First-principles data

Crystal; Symmetry; System; Theory; Result; experimental value
Ru₂TiSb; I4/mmm, No. 139; -; r2SCAN+rVV10; "maximum on-site magnetic moment 0.47 μB; magnetisation μ0M 0.19 T; Fermi-level spin polarization magnitude 88 %; ferromagnetic stabilization energy relative to the lowest competing magnetic order 2 meV per magnetic atom"; -
Ge with an initial Ga concentration of 1×10²⁰ cm⁻³ to a depth of 30 nm and a bulk P concentration of 1×10¹⁷ cm⁻³ after 26 s of diffusion at 700 °C; -; -; r2SCAN solubilities by mass action, with pair-diffusion equations; active surface dopant concentration Ns 10.0 10¹⁹ cm⁻³; -
ordered WSe₁.₅S₀.₅; P2₁/m, No. 11; (0 0 1)-oriented surface; r2SCAN+rVV10; E_vac − E_VBM 5.02 eV; -
zinc-doped GaSb with a dopant concentration of 10^20.37 cm⁻³, annealed at 400 °C after growth at 700 °C, an anion share of 0.8 and a hydrogen partial pressure of 10^−1 bar; -; -; HSE (33% exact exchange) with PBEsol spin-orbit shift; acceptor ionization energy EA 0.0106 eV; -
antifluorite magnesium stannide; -; -; r²SCAN; volume per atom 25.7 Å3/atom; volume 25.73 Å³/atom (diffraction)
Zr₃Sn₈O₂₂; C2/m, No. 12; -; r²SCAN; magnetic moment 0.00 μ_B/atom; -
Au₃Zn₃Ga₄; Im3̄m, No. 229; -; r2SCAN+rVV10; "density 10.06 g/cm^3; formation energy ΔEcp relative to the most competing phases 37 meV/atom; atomisation energy per atom 3.02 eV per atom; DOS(EF) 0.20 per eV per atom"; -
BaSn₂H; P3m1, No. 156; -; r2SCAN+rVV10; "density 5.71 g/cm^3; formation energy ΔEcp relative to the most competing phases 106 meV/atom; atomisation energy per atom 3.31 eV per atom; DOS(EF) 0.39 per eV per atom"; -